First-principles data

Pb3SnTe4 (R-3m)
functional: MACE-MPA-0 (machine-learned potential)
atomic volume: 35 A^3/atom

NiAl (P2_13)
functional: MACE-MPA-0 (machine-learned potential)
atomic volume: 12 A^3/atom
lab value: NiAl (Pm-3m): volume = 11.96 Å³/atom (diffraction)